At the DFT (PBEsol) level, CuO₃Sr₂ (Immm) shows a formation energy of -2.18 eV per atom.
According to PBEsol+D3(BJ), Li₃Na₅O₄ (P-43m) has a formation energy of -1.45 eV per atom.
According to DFT (PBE), Zr2GaBi (Amm2) (remark: doubtful: it includes the strain energy of another functional's geometry) has a formation energy of -0.33 eV per atom.
At the DFT (PBEsol) level, LaZn₂ (Imma) shows a formation energy of -0.35 eV per atom. In the lab, LaZn2 (Imma) shows a formation enthalpy of -101 kJ/mol, or -0.349 eV per atom (give or take 0.061, at 298 K, by solution calorimetry in tin).
According to MS2, Bi₄Br₃ISe₄ (Pm) (remark: doubtful: it relaxed to a cell whose proportions differ from the given one's by over 8%) has a formation energy of -0.55 eV per atom.
At the DFT (PBE) level, TaMo (Cmmm) shows a formation energy of -0.10 eV per atom.
At the SevenNet-0+D3(BJ) (machine-learned potential) level, rhombohedral LiNbO₃ (R3c) shows a formation energy of -2.55 eV per atom. Experimentally, it has a formation enthalpy of -1338 kJ/mol, or -2.774 eV/atom.
At the DFT (LDA) level, Mg₂O₃Zn (P-3m1) shows a formation energy of -2.63 eV per atom.